HgCu4 in I4/m by SG4 → volume per atom 13.2 Å³ per atom
AlN in Fm-3m, -1% biaxial strain in the (111) plane by HSE06 → calculated Eg^dir 7.545 eV [experimental value: AlN (F-43m): smallest direct gap = 5.93 eV (film, spectroscopic ellipsometry)]
Sb2 Sn1 Zn1 in I-42d, (110)-plane biaxial strain: -0.75% by GAM → min. optical phonon freq. at Γ (imag. as negative) 48.08 cm-1
Al3 As5 B1 Ga1 in R3m by HSE06 → calculated Eg^dir 0.983 eV
Ge1 S2 in P42/nmc, shear strain of +2.4% between the [100] and [001] directions by r2SCAN+D3(BJ) → ΔE vs. the undeformed cell 0.447 meV per atom, stress in shear 0.309 GPa
Ir4 P4 Se3 Te1 in R3 by vdW-DF3-opt1 (remark: doubtful: it includes the strain energy of another functional's geometry) → ΔHf -0.59 eV per atom
Al3 In1 Ta2 in Fmmm by HSE06 → calculated energy gap 0.00 eV
Cl5 F1 Na2 Sn1 in Cm by r2SCAN → mass per unit volume 2.830 g/cm^3, mean NN distance 2.309 Å, lattice constant a 6.179 Å, b-axis lattice constant 11.94 Å, unit cell dimension c 5.761 Å, β (conventional cell) 94.83 °